DFT results

WC predicts that B2 AuZn (+1% axial strain in the [111] direction) has a N(E) within ~0.2 eV of EF of 0.234 states/eV per atom, an average Fermi velocity of 15.17 10⁵ m/s, a direction-averaged Drude plasma frequency of 9.498 eV, a free-carrier plasma energy in the ab plane of 9.487 eV, an unscreened plasma frequency along c of 9.519 eV and a product of resistivity and electron mean free path, averaged over directions of 8.109 10⁻¹⁶ Ω m².
DFT (LDA) gives orthorhombic NaNO2 [Imm2] (ε_biax = -0.5% in the (010) plane) an E(ε) − E(0) of 0.126 meV per atom and a mean in-plane normal stress in the tension-positive convention of -0.343 GPa.
DFT-PBEsol gives half-Heusler TiNiSn (under 7.5 GPa) a computed bandgap of 0.5 eV.
DFT-r2SCAN predicts that BaSiF6 [R-3m] has a mean atomic volume of 13 Å³ per atom. As measured, it has a volume of 13.08 Å³/atom (diffraction).
LAK predicts that SnSi5 [I-4m2] has a computed bandgap of 0.8 eV.
HSE03 predicts that wurtzite BP has a computed bandgap of 1.5 eV. When BP (phase not stated) is measured, the band gap is 2.1 eV (indirect, approximate).
DFT (LDA) predicts that Pt2CuAl [P4/mmm] has a mean atomic volume of 13 Å³ per atom.
GW (G0W0@PBE) predicts that trigonal SrZn2As2 [P-3m1] has a computed direct band gap of 0.927 eV.